Compound  Symmetry  System  Functional  Remark  Result  expt.
orthorhombic SRO  Cmcm, No. 63  under an applied pressure of 5 GPa  DFT (PBEsol)  -  a-axis lattice constant 3.188 angstrom; unit-cell parameter b 9.845 angstrom; unit-cell edge length c 7.357 angstrom; calculated density 6.808 g/cm³; mean distance to the closest neighbouring atom 2.074 angstrom; shortest O–X distance (X in the first shell) 1.923 angstrom  SrRuO3 (orthorhombic, Pnma) at ambient pressure: density = 6.484 g/cm³
hexagonal ReSeO6  P6/mmm, No. 191  under an applied pressure of 4.5 GPa  DFT (LDA)  doubtful  near-Fermi-level density of states (DOS, window half-width ≈ 0.4 eV) 0.207 states/eV per atom  -
orthorhombic InAlAsP  Pmm2, No. 25  (001) biaxial strain, ε∥ = -3%, ε⊥ = 0  DFT (PBEsol)  -  harmonic average of the effective mass of holes over crystal directions 0.206 m_e; E_strain 23.65 meV atom⁻¹; ⟨σ∥⟩ (tension positive) -5.435 GPa  -
hexagonal potassium iodide  P63/mmc, No. 194  under an applied pressure of 3 GPa  DFT (PBE)  without LO-TO splitting  top zone-centre optical mode 165 cm-1  KI (Fm-3m): highest zone-centre phonon = 101 cm⁻¹ (film, far-infrared transmission)